{"compound": "orthorhombic Cs2AgAs", "space_group": "Cmcm", "method": "PBEsol", "remark": "without LO-TO splitting", "ω_max(Γ) [cm-1]": 220}
{"compound": "Hg3Zn2Se5", "space_group": "R3m", "method": "r²SCAN", "remark": "without LO-TO splitting", "ω_max(Γ) [cm-1]": 222}
{"compound": "hexagonal CuCdAs", "space_group": "P6_3mc", "method": "HSE06", "remark": "without LO-TO splitting", "ω_max(Γ) [cm-1]": 200}
{"compound": "hexagonal AuRh", "space_group": "P-6m2", "method": "PBEsol", "remark": "without LO-TO splitting", "ω_max(Γ) [cm-1]": 205}
{"compound": "NiAs-type SnCu", "space_group": "P6_3/mmc", "system": "(0001) plane strained biaxially by +2%, remaining dimensions unchanged", "method": "r²SCAN", "remark": "without LO-TO splitting", "ω_max(Γ) [cm-1]": 222}
{"compound": "rhombohedral BaSbO3", "space_group": "R-3", "system": "(11-20) plane strained biaxially by -2.25%, remaining dimensions unchanged", "method": "HISS+SOC", "remark": "without LO-TO splitting", "ω_max(Γ) [cm-1]": 733, "experiment": "unstrained BaSbO3 (breathing-distorted cubic perovskite, Fm-3m): highest zone-centre phonon 672 cm⁻¹ (powder, Raman scattering)"}
{"compound": "trigonal LiIrTe2", "space_group": "P-3m1", "method": "r²SCAN", "remark": "without LO-TO splitting", "ω_max(Γ) [cm-1]": 250}
{"compound": "bcc SF6", "space_group": "Im-3m", "method": "rVV10", "remark": "without LO-TO splitting", "ω_max(Γ) [cm-1]": 798}
{"compound": "tetragonal MgPtPd2", "space_group": "P4/mmm", "system": "(001) plane strained biaxially by -1%", "method": "PET-OMat-S (machine-learned potential)", "remark": "without LO-TO splitting", "ω_max(Γ) [cm-1]": 255}
{"compound": "orthorhombic Sc2ZnAl", "space_group": "Pmma", "method": "SevenNet-0 (machine-learned potential)", "remark": "without LO-TO splitting", "ω_max(Γ) [cm-1]": 238}
{"compound": "HfCr2SiC4", "space_group": "P3m1", "method": "PBEsol", "remark": "without LO-TO splitting", "ω_max(Γ) [cm-1]": 710}
{"compound": "monoclinic ordered Sn0.1Si0.3Ge0.6", "space_group": "Cm", "system": "shear strain of +1.12% between the [010] and [100] directions", "method": "GFN1-xTB (tight binding)", "remark": "without LO-TO splitting", "ω_max(Γ) [cm-1]": 348}
{"compound": "Rh3AsP", "space_group": "I212121", "method": "r²SCAN", "remark": "without LO-TO splitting", "ω_max(Γ) [cm-1]": 410}
{"compound": "monoclinic ordered Ni4Sn0.5Ge0.5", "space_group": "C2/m", "system": "lattice parameters set to Pd8SnGe values", "method": "r²SCAN", "remark": "without LO-TO splitting", "ω_max(Γ) [cm-1]": 195}
{"compound": "monoclinic CdZn5SSe5", "space_group": "Cm", "system": "shear strain of +2.4% between the [001] and [010] directions", "method": "r²SCAN", "remark": "without LO-TO splitting", "ω_max(Γ) [cm-1]": 307}
{"compound": "antiperovskite Gd3AlC", "system": "(001) plane strained biaxially by -3.6%, remaining dimensions unchanged", "method": "SevenNet-0 (machine-learned potential)", "remark": "without LO-TO splitting", "ω_max(Γ) [cm-1]": 519}